Benchmark for BaTiS3 (P63/mmc)

Lattice constant a. Calculations give 6.637 Å with PBEsol. Experiment gives 6.756 Å (diffraction), 6.743 Å (2H-BaNiO3 type) and 6.73 Å (BaNiO3 type, hexagonal axes, may be orthorhombic).